hexagonal Mn3Ge [P63/mmc], ε_[0001] = -1.5%, uniaxial
functional: HSE06
remark: without LO-TO splitting
maximum zone-center phonon frequency (no LO-TO splitting): 245 cm⁻¹

ZnCa2O3 [Cmc21]
functional: rigid-ion Morse (force field)
remark: without LO-TO splitting
maximum zone-center phonon frequency (no LO-TO splitting): 605 cm⁻¹

Zn3Sr2BaO6 [C2], under 4.5 GPa pressure
functional: PBEsol
remark: without LO-TO splitting
maximum zone-center phonon frequency (no LO-TO splitting): 665 cm⁻¹

L12 PdNi3 [Pm-3m]
functional: r2SCAN
remark: without LO-TO splitting
maximum zone-center phonon frequency (no LO-TO splitting): 271 cm⁻¹

RbGeP [R3m]
functional: LDA
remark: without LO-TO splitting
maximum zone-center phonon frequency (no LO-TO splitting): 352 cm⁻¹

Au2CrO2 [P-3m1]
functional: r2SCAN
remark: without LO-TO splitting
maximum zone-center phonon frequency (no LO-TO splitting): 576 cm⁻¹

orthorhombic NbKO3, -0.8% (010) biaxial strain
functional: PBEsol
remark: without LO-TO splitting
maximum zone-center phonon frequency (no LO-TO splitting): 576 cm⁻¹
observed: unstrained NbKO3 (orthorhombic perovskite, Amm2): highest zone-centre phonon = 600 cm⁻¹ (ceramic, 300 K, Raman)

AlGaNP [P3m1]
functional: PBEsol
remark: without LO-TO splitting
maximum zone-center phonon frequency (no LO-TO splitting): 661 cm⁻¹

BiPd3 [Pmmn]
functional: PBEsol
remark: without LO-TO splitting
maximum zone-center phonon frequency (no LO-TO splitting): 175 cm⁻¹

HfTiZnIn [P4mm]
functional: PET-OMAD-S (machine-learned potential)
remark: without LO-TO splitting
maximum zone-center phonon frequency (no LO-TO splitting): 232 cm⁻¹

Co2ScB2 [Fddd]
functional: PBEsol
remark: doubtful: it relaxed to a cell whose proportions differ from the given one's by over 8%; without LO-TO splitting
maximum zone-center phonon frequency (no LO-TO splitting): 787 cm⁻¹

SrMg5 [F-43m]
functional: PET-OMAD-S (machine-learned potential)
remark: without LO-TO splitting
maximum zone-center phonon frequency (no LO-TO splitting): 309 cm⁻¹

LiNbO3-type TiMgO3, ε_[0001] = -0.5%, uniaxial
functional: PBEsol
remark: without LO-TO splitting
maximum zone-center phonon frequency (no LO-TO splitting): 782 cm⁻¹
observed: unstrained TiMgO3 (R-3): highest zone-centre phonon = 714 cm⁻¹ (powder, 293 K, Raman spectroscopy)

GeSi2C3 [P3m1], at the lattice parameters of TiSi2C3
functional: PBEsol
remark: without LO-TO splitting
maximum zone-center phonon frequency (no LO-TO splitting): 869 cm⁻¹

Sn8HgZn3 [Pm-3m]
functional: PBEsol
remark: without LO-TO splitting
maximum zone-center phonon frequency (no LO-TO splitting): 141 cm⁻¹

Ba2CaSnTe4 [P2/m]
functional: r2SCAN
remark: without LO-TO splitting
maximum zone-center phonon frequency (no LO-TO splitting): 168 cm⁻¹

Zn2CdMgO4 [P-42m]
functional: PET-MAD-S 1.6+D3(BJ) (machine-learned potential)
remark: without LO-TO splitting
maximum zone-center phonon frequency (no LO-TO splitting): 532 cm⁻¹

InNiAu [F-43m]
functional: PBEsol
remark: without LO-TO splitting
maximum zone-center phonon frequency (no LO-TO splitting): 172 cm⁻¹

ZnGeS2 [P3m1], at the lattice parameters of ZnGeSe2
functional: rev-vdW-DF2
remark: without LO-TO splitting
maximum zone-center phonon frequency (no LO-TO splitting): 282 cm⁻¹

Zn2CdO3 [P3m1]
functional: MACE-MPA-0 (machine-learned potential)
remark: without LO-TO splitting
maximum zone-center phonon frequency (no LO-TO splitting): 544 cm⁻¹

paramontroseite VO2 [Pnma], -2.4% (010) biaxial strain
functional: SevenNet-0 (machine-learned potential)
remark: doubtful: it relaxed to a cell whose proportions differ from the given one's by over 8%; without LO-TO splitting
maximum zone-center phonon frequency (no LO-TO splitting): 742 cm⁻¹
observed: unstrained VO2 (low-temperature phase, P21/c): highest zone-centre phonon = 710 cm⁻¹ (infrared-active, E perpendicular to a_m, infrared spectroscopy)

AgPd5S [P4/mmm]
functional: PBEsol
remark: without LO-TO splitting
maximum zone-center phonon frequency (no LO-TO splitting): 281 cm⁻¹

TlLa2NaTe4 [P2/m]
functional: PBEsol
remark: without LO-TO splitting
maximum zone-center phonon frequency (no LO-TO splitting): 147 cm⁻¹

AlIn3As2Sb2 [P3m1], ε_[0001] = -2%, uniaxial
functional: PBEsol
remark: without LO-TO splitting
maximum zone-center phonon frequency (no LO-TO splitting): 335 cm⁻¹

GeSi3 [I-42d]
functional: PBEsol
remark: without LO-TO splitting
maximum zone-center phonon frequency (no LO-TO splitting): 493 cm⁻¹
observed: Si0.75Ge0.25 (diamond-type random alloy, Fd-3m): highest zone-centre phonon = 502 cm⁻¹ (film, 300 K, Raman scattering)

Sn3SeS5 [R3]
functional: r2SCAN+D3(BJ)
remark: without LO-TO splitting
maximum zone-center phonon frequency (no LO-TO splitting): 336 cm⁻¹

Ba2Sc2P2O [I4/mmm]
functional: PBEsol
remark: without LO-TO splitting
maximum zone-center phonon frequency (no LO-TO splitting): 513 cm⁻¹

Zn4O3S [I-42m], under 8 GPa pressure
functional: PBEsol
remark: without LO-TO splitting
maximum zone-center phonon frequency (no LO-TO splitting): 537 cm⁻¹

Fr2K2OCl2 [I4/mmm]
functional: PBEsol
remark: without LO-TO splitting
maximum zone-center phonon frequency (no LO-TO splitting): 265 cm⁻¹

Sn2Sc6SiTe3 [C2/m], under 2 GPa pressure
functional: PBEsol
remark: without LO-TO splitting
maximum zone-center phonon frequency (no LO-TO splitting): 317 cm⁻¹

Gd2Si2O7 [C2/m], +1.5% (100) biaxial strain
functional: MACE-MPA-0 (machine-learned potential)
remark: without LO-TO splitting
maximum zone-center phonon frequency (no LO-TO splitting): 1022 cm⁻¹

CuAgPS4 [I-4], (001) biaxial strain, ε∥ = -4.5%, ε⊥ = 0
functional: PET-OMAD-S (machine-learned potential)
remark: without LO-TO splitting
maximum zone-center phonon frequency (no LO-TO splitting): 539 cm⁻¹